DFT results

## Hf₃VN₄ (Imm2, orthorhombic)
PET-OMat-S (machine-learned potential) results
shear modulus (VRH average): 139.4 GPa
Young's modulus (Voigt–Reuss–Hill average): 355.2 GPa
Poisson's ratio from the Hill-averaged bulk and shear moduli: 0.274
polycrystalline longitudinal sound velocity: 6.071 km s⁻¹
transverse elastic wave velocity in the polycrystal: 3.389 km s⁻¹
θD from elastic constants: 505.3 K

## Ni₃Pd₃Sn₂ (Pm, monoclinic)
WC results
enthalpy of formation: -0.3 eV/atom

## TiSiN₂O (Cc, monoclinic)
GW (G0W0@PBE) results
computed energy gap: 4.4 eV

## lanthanum hexaboride (LaB₆) (Pm3̄m, cubic), +3% biaxial strain in the (001) plane, other dimensions held
vdW-DF-cx results
average DOS within approximately ±0.2 eV of the Fermi level: 0.139 states/eV per atom

## MgNiH₂ (P4/mmm, tetragonal), +1% biaxial strain in the (001) plane
PET-OMAD-S (machine-learned potential) results
E_strain: 1.112 meV atom⁻¹
average in-plane stress (σxx + σyy)/2 (tensile > 0): 2.229 GPa

## In₂GeSiO₇ (Cm, monoclinic), +2.4% biaxial strain in the (001) plane
PBE+D3 results
computed energy gap: 2.2 eV

## LiPdGaH6 (P-31c)
r²SCAN results
ρ: 4.169 g/cm³
mean distance to the closest neighbouring atom: 1.779 Å
length of lattice vector a: 4.617 Å
unit cell dimension c: 8.163 Å
mean distance between the hydrogen site and the 3 closest atoms: 1.861 Å

## Ti₂ZrMoC₄ (C2/m, monoclinic)
TPSS results
average DOS within approximately ±0.2 eV of the Fermi level: 0.339 states/eV per atom

## ordered ZnS₀.₅Te₀.₅ (P6₃mc, hexagonal)
r²SCAN results
lowest optical phonon frequency at Γ (imaginary shown as negative): 36.57 cm-1

## ScGaO3 (R3c), +1% biaxial strain in the (0001) plane
GGA-PBEsol results
E_strain: 2.616 meV atom⁻¹
average in-plane stress (σxx + σyy)/2 (tensile > 0): 3.856 GPa

## CSi7 (Pm)
GGA-PBEsol results
average DOS within approximately ±0.2 eV of the Fermi level: 0.081 states/eV per atom

## ordered ZnTe₀.₂₅Se₀.₂₅S₀.₅ (Cm, monoclinic)
r²SCAN results
computed direct band gap: 1.434 eV

## CuZr₂ (I4/mmm, tetragonal)
LDA results
average DOS within approximately ±0.2 eV of the Fermi level: 0.578 states/eV per atom
mean Fermi velocity ⟨vF⟩: 4.229 10⁵ m/s

## tungsten(VI) oxide (WO₃) (Pm3̄m, cubic)
GGA-PBE results
mean atomic volume: 14 A^3/atom
measured: WO3 (P21/c): volume 13.24 Å³/atom (diffraction)

## Cd₆S₃Se₂Te (Cm, monoclinic), +1.6% uniaxial strain along [010], other dimensions held
GGA-PBEsol results
mean distance to the closest neighbouring atom: 2.588 Å
smallest first-neighbour distance of tellurium: 2.767 Å
maximum first-shell bond length around tellurium: 2.799 Å

## HfSSe (P3m1, trigonal)
LDA results
mean atomic volume: 22 A^3/atom

## chalcopyrite lithium aluminum telluride, on the lattice of LiGaTe2
r²SCAN results
computed direct band gap: 2.771 eV

## NbSF2 (P4/mmm), -3% biaxial strain in the (001) plane
revPBE results
computed energy gap: 0.0 eV

## ZnCdSn2O6 (Cm), -1.5% uniaxial strain along [001]
GGA-PBE results
maximum first-shell bond length around cadmium: 2.349 Å

## CoMo₃ (R3̄m, rhombohedral)
GGA-PBEsol results
remark: not the ground state; doubtful: it includes the strain energy of another functional's geometry
enthalpy of formation: 0.2 eV/atom

## In₃NPAs (P3m1, trigonal), +1.5% uniaxial strain along [0001]
PET-OMat-S (machine-learned potential) results
E_strain: 1.721 meV atom⁻¹
uniaxial stress (+ tensile, − compressive): 1.533 GPa

## B₃Sb₂As (Imm2, orthorhombic)
GGA-PBEsol results
electron effective mass: 0.30 m_0

## HfWC₂ (Fd3̄m, cubic)
PET-OMAD-S (machine-learned potential) results
enthalpy of formation: -0.5 eV/atom

## Li₄AgF₅ (R3̄m, rhombohedral), +2% biaxial strain in the (0001) plane
GGA-PBE results
(0001) out-of-plane strain: -0.973 %

## iron aluminate (FeAl₂O₄) (Fd3̄m, cubic)
GGA-PBE results
length of lattice vector a: 8.208 Å
ρ: 4.176 g/cm³
mean distance to the closest neighbouring atom: 1.944 Å
smallest first-neighbour distance of aluminum: 1.937 Å
maximum first-shell bond length around aluminum: 1.937 Å
measured: a = 8.119 Å (spinel), density 4.28 g/cm³ (spinel, 298 K, X-ray)

## CdGa2Se4 (P1)
PET-OMat-S (machine-learned potential) results
mean atomic volume: 27 A^3/atom
measured: CdGa2Se4 (I-4): volume 25.28 Å³/atom (diffraction)

## ordered SrHf₀.₅Zr₀.₅O₃ (I4/m, tetragonal), -1.5% biaxial strain in the (001) plane
GGA-PBE results
electron effective mass: 0.70 m_0

## gallium phosphide (GaP)
GGA-PBEsol results
mean atomic volume: 20 A^3/atom
measured: volume 20.24 Å³/atom (diffraction)

## nickel monosilicide (NiSi) (P6₃/mmc, hexagonal), started as wurtzite
GGA-PBE results
ρ: 4.648 g/cm³
mean distance to the closest neighbouring atom: 2.254 Å
length of lattice vector a: 3.985 Å
unit cell dimension c: 4.508 Å
shortest Ni–X distance (X any atom): 2.254 Å
measured: NiSi (Pnma): density 5.99 g/cm³

## indium fluoride (InF₃) (Pm3̄m, cubic), -3% biaxial strain in the (110) plane, other dimensions held
GGA-PBE results
remark: doubtful
mh* (harmonic average over directions): 2.529 m_0
E_strain: 23.65 meV atom⁻¹

## VWO5 (I4mm), on the lattice of IrWO5
GGA-PBEsol results
average DOS within approximately ±0.2 eV of the Fermi level: 0.339 states/eV per atom

## sodium hexafluoroarsenate (NaAsF₆) (Fm3̄m, cubic)
HSE results
computed direct band gap: 7.847 eV